Calculated properties

compound & symmetry & system & functional & remark & result & experiment \\
\hline
WXeBr6 & C2/c & no spin & r2SCAN+rVV10 & - & shear modulus G 5 GPa; Young's modulus E 13 GPa & - \\
FeVO$_{3}$ & R3c, rhombohedral & - & a study of an altermagnet's splitting in HSE06 (with r2SCAN+U's k-mesh correction) & from a coarse k-mesh & average altermagnetic spin splitting (HSE06) 0.046 eV & - \\
zinc-blende KCl & - & - & DFT-PBE & - & ρ 1.40 g/cm³; energy relative to the most stable decomposition products 95 meV/atom; cohesive energy 3.05 eV per atom & KCl (Fm-3m): cohesive energy = 153.1 kcal/mol (298 K); KCl (sylvite, Fm-3m): density = 1.988 g/cm³ (298 K) \\
BiF$_{3}$ & P6$_{3}$/m, hexagonal & - & DFT-r2SCAN & - & volume per atom 15.1 Å³ per atom & BiF3 (Fm-3m): volume = 12.10 Å³/atom (295 K, diffraction) \\